Computed values

Task: estimate the PET-OMat-S (machine-learned potential) result for Nb2Co (I4/mcm).
Answer: cell volume per atom 15.7 Å3/atom

Task: estimate the MACE-MPA-0 (machine-learned potential) result for BaPt2Cu4 (I4/mmm).
Answer: cell volume per atom 16.9 Å3/atom

Q: What does HSE06 give for Sr4SbTe2Cl (I4/mmm) (biaxially strained by +1.2% in the (100) plane)?
A: The theoretical band gap is 1.83 eV.

Q: What does PET-MAD-S 1.6 (machine-learned potential) give for Cs2Li2SSe (P4mm)?
A: The G_VRH is 14.44 GPa, the VRH Young's modulus is 35.45 GPa, the elastic stiffness constant C11 is 42.12 GPa, the elastic stiffness constant C12 is 11.19 GPa, the elastic stiffness constant C13 is 15.24 GPa and the elastic stiffness constant C33 is 29.33 GPa.

Task: estimate the PET-OMAD-S (machine-learned potential) result for Ag2AlBSe4 (I-4).
Answer: lowest optical-branch frequency at the BZ center (negative for an imaginary mode) 23.41 1/cm, direction-averaged lattice contribution to the thermal conductivity at room temperature 0.846 W/m·K, in-plane (⊥ c) lattice thermal conductivity at room temperature 0.866 W/m·K, lattice thermal conductivity κ_L along c at room temperature 0.806 W/m·K and isotropic average of the lattice thermal conductivity tensor at room temperature in the absence of isotopic disorder 0.857 W/m·K

Task: estimate the PBEsol result for In2Al3GaAs4P2 (Cm) (at p = 1 GPa).
Answer: cell volume per atom 23.3 Å3/atom

Task: estimate the mBEEF result for W2ZnSi3 (P4mm).
Answer: cell volume per atom 13.6 Å3/atom

Q: What does PET-MAD-S 1.6 (machine-learned potential) give for KTlHfF6 (P312)?
A: The bulk modulus K is 23 GPa.

Q: What does DD-r²SCANH give for ScAlN2 (P4/mmm)?
A: The theoretical smallest valence-to-conduction band gap at the same k-point is 1.789 eV.

Task: estimate the HSE06 result for Li2LaGaO4 (I-42m) (fixed Li2LaAlO4 cell).
Answer: theoretical smallest valence-to-conduction band gap at the same k-point 6.239 eV

Q: What does r2SCAN give for TiMoWAl (P4mm)?
A: The basal-plane ρ_e-ph at room temperature is 20.15 μΩ cm, the phonon-limited resistivity along the c axis at room temperature is 59.26 μΩ cm, the λ is 0.208 and the conduction-electron mean free path at room temperature is 7.641 nm.

Task: estimate the PBEsol result for beta-Bi2Ti4O11 (-1% strain applied along the [010] axis).
Answer: cell volume per atom 12.1 Å3/atom
Experimentally, unstrained Bi2Ti4O11 (C2/m) has a volume of 12.24 Å³/atom (diffraction).

Q: What does PET-OMat-S (machine-learned potential) give for Rh2In3 (P-3m1) (-0.8% strain applied along the [0001] axis) (remark: without LO-TO splitting)?
A: The maximum zone-center phonon frequency (no LO-TO splitting) is 193 1/cm.

Task: estimate the PET-OMat-S (machine-learned potential) result for Zn2Cu (P4/nmm) (biaxially strained by -3.6% in the (001) plane).
Answer: strain energy 2.363 meV/atom and ⟨σ_∥⟩ (tension positive) -0.915 GPa

Q: What does PBEsol give for Ca2AuP (Fm-3m) (remark: doubtful: the gap is so narrow that the bands may be inverted)?
A: The harmonic average of the effective mass of holes over crystal directions is 0.077 m₀.

Task: estimate the PBEsol result for Mo2AuC (P6_3/mmc) (fixed Nb2AuC cell).
Answer: intrinsic resistivity at 300 K 44.8 μΩ cm

Task: estimate the HSE06 result for LiScPtSn (F-43m).
Answer: theoretical band gap 1.11 eV

Task: estimate the MS-B86bl result for Na2ScSbTe4 (P2/m).
Answer: harmonic average of the effective mass of holes over crystal directions 0.286 m₀

Task: estimate the PBEsol result for TaPt8 (I4/mmm) (+1.6% uniaxial strain along [100], other dimensions held).
Answer: density of states N(E) averaged over approximately E_F ± 0.2 eV 0.870 states/eV per atom, strain energy 4.765 meV/atom and uniaxial stress (+ tensile, − compressive) 6.074 GPa

Q: What does r2SCAN give for PbBiO2F (P21/m) (+0.75% uniaxial strain along [001])?
A: The lowest optical-branch frequency at the BZ center (negative for an imaginary mode) is 46.75 1/cm, the direction-averaged optical dielectric constant is 4.615 and the n_avg (long-wavelength limit, mean over directions) is 2.148.

Task: estimate the rigid-ion Morse (force field) result for MgZnO2 (Pmmn) (-0.75% biaxial strain in the (100) plane).
Answer: cell volume per atom 9.2 Å3/atom

Task: estimate the r2SCAN result for spinel CdAl2O4 (applied [110]–[001] shear of +1.5%).
Answer: strain energy 0.778 meV/atom and shear stress 1.585 GPa

Task: estimate the r2SCAN result for MnZn2CoSe4 (P-42m) (+0.75% strain applied along the [001] axis).
Answer: theoretical band gap 0.48 eV

Q: What does HSE06 give for TaNi5 (P-62m) (-1.5% strain applied along the [0001] axis)?
A: The lowest optical-branch frequency at the BZ center (negative for an imaginary mode) is 136.1 1/cm.